Calculated properties

According to DFT-LDA, CoMo4Ni (R-3m) (remark: doubtful) has a maximum atom-resolved spin moment of 0.000 μ_B. According to r²SCAN, CoMn2O6Sr (C2/m) has a maximum atom-resolved spin moment of 3.410 μ_B. At the GGA-PBEsol level, Al4MnTe8Zn (C2) ((001) in-plane biaxial strain of -1%) shows a maximum atom-resolved spin moment of 4.078 μ_B, an E_strain of 1.023 meV/atom and a mean in-plane normal stress in the tension-positive convention of -0.555 GPa. At the HSE level, Ca2Mn2N (P4/mmm) ((001) in-plane biaxial strain of +1%) (remark: doubtful: differences from other cells or methods may come from unequal k-meshes, smearings or other settings) shows a maximum atom-resolved spin moment of 4.450 μ_B. At the RPBE level, Cr2LaO6Y (R3) (under an applied pressure of 5 GPa) shows a maximum atom-resolved spin moment of 2.614 μ_B. At the WC level, Hf2O8TaTi (P2) shows a maximum atom-resolved spin moment of 0.492 μ_B. According to GGA-PBE, Ga9Ni3Si (P6_3/mmc) has a maximum atom-resolved spin moment of 0.000 μ_B. At the GGA-PBE level, MgMn2Se3 (Cmcm) ((001) biaxial strain, ε_∥ = +3%, ε_⊥ = 0) shows a maximum atom-resolved spin moment of 4.088 μ_B, an E_strain of 15.13 meV/atom and a mean in-plane normal stress in the tension-positive convention of 3.941 GPa. According to r²SCAN, CdCoCr4O8 (F-43m) has a maximum atom-resolved spin moment of 2.910 μ_B. According to PBE+U, Co3F12K2Ti (R-3m) has a maximum atom-resolved spin moment of 2.790 μ_B. According to PBEsol+U, NaAgCuF4 (Pc) (+4.5% shear strain between [010] and [001]) has a maximum atom-resolved spin moment of 0.747 μ_B. At the DFT-LDA level, NiO (R-3m) (+3% uniaxial strain along [11-20], other dimensions held) shows a maximum atom-resolved spin moment of 1.200 μ_B. Measurements on unstrained NiO (NaCl type, rhombohedrally distorted, R-3m) find an ordered moment of 1.8 μB (for Ni). At the GGA-PBE level, Co4Fe5Pd (P4/mmm) ((001) in-plane biaxial strain of +1%) shows a maximum atom-resolved spin moment of 2.898 μ_B, an E_strain of 1.169 meV/atom and a mean in-plane normal stress in the tension-positive convention of 1.597 GPa. At the r²SCAN level, Ca3CrO6Sc (R-3c) shows a maximum atom-resolved spin moment of 2.770 μ_B. At the r²SCAN level, K2MnNiF8 (P21/c) shows a maximum atom-resolved spin moment of 2.960 μ_B. According to GGA-PBE, Co3Sn2S2 (R-3m) (+0.5% biaxial strain in the (0001) plane) has a maximum atom-resolved spin moment of 0.361 μ_B, an E_strain of 0.393 meV/atom and a mean in-plane normal stress in the tension-positive convention of 0.983 GPa. Experimentally, unstrained Co3Sn2S2 (rhombohedral shandite, R-3m) has an ordered moment of 0.3 μB (for Co, earlier transport measurements as cited). At the GGA-PBE level, MnS (R-3m) (+1.6% uniaxial strain along [0001], other dimensions held) shows a maximum atom-resolved spin moment of 4.058 μ_B, an E_strain of 1.283 meV/atom and a uniaxial stress (tension positive) of 2.000 GPa. Experiment gives unstrained MnS (α, Fm-3m) an ordered moment of 5 μB (for Mn, low temperature, neutron diffraction). At the GGA-PBE level, Ag3CaCo2 (P6/mmm) shows a maximum atom-resolved spin moment of 1.490 μ_B. At the PBEsol+U level, Cu2Sc3GaO8 (R-3m) shows a maximum atom-resolved spin moment of 0.837 μ_B. According to GGA-PBE, Mg4MnO5 (R-3m) has a maximum atom-resolved spin moment of 4.434 μ_B. At the r²SCAN level, monoclinic CuMnO2 (shear strain of +3.6% between the [001] and [010] directions) (remark: not the ground state) shows a maximum atom-resolved spin moment of 3.311 μ_B. When unstrained CuMnO2 (C2/m) is measured, the ordered moment is 3.03 μB (for Mn, 4 K, neutron powder diffraction). According to GGA-PBE, Ni2P4Sr (Fddd) has a maximum atom-resolved spin moment of 0.000 μ_B. At the r²SCAN level, F8Mn3Pt (P-42m) shows a maximum atom-resolved spin moment of 4.594 μ_B. According to PBE+U, Ba2NiOsO6 (P-3m1) has a maximum atom-resolved spin moment of 1.820 μ_B. Experimentally, Ba2NiOsO6 (P-3m1) has an ordered moment of 1.47 μB (for Ni, 5 K, neutron powder diffraction). At the GGA-PBE level, CCo4Mn2V6 (Fd-3m) shows a maximum atom-resolved spin moment of 0.980 μ_B. At the HSE level, a two-dimensional structure of Br3ClCr2I2 shows a maximum atom-resolved spin moment of 3.100 μ_B. According to GGA-PBE, Ge2MnNi3 (Pnma) has a maximum atom-resolved spin moment of 3.140 μ_B. According to rVV10, Cl3V (R-3) ((0001) in-plane biaxial strain of +1%) (remark: not the ground state) has a maximum atom-resolved spin moment of 1.662 μ_B, an E_strain of 0.886 meV/atom and a mean in-plane normal stress in the tension-positive convention of 0.609 GPa. According to PBE+U, Sr5CoSn3O12 (Cm) has a maximum atom-resolved spin moment of 2.560 μ_B. At the PBEsol+U level, Na2NiO4Ti (P2/m) ((100) biaxial strain, ε_∥ = +1.5%, ε_⊥ = 0) shows a maximum atom-resolved spin moment of 1.745 μ_B. At the GGA-PBEsol level, CrLaNdO4 (I4mm) shows a maximum atom-resolved spin moment of 3.339 μ_B. At the r²SCAN level, As2CrNaO7 (P2_1) shows a maximum atom-resolved spin moment of 2.870 μ_B.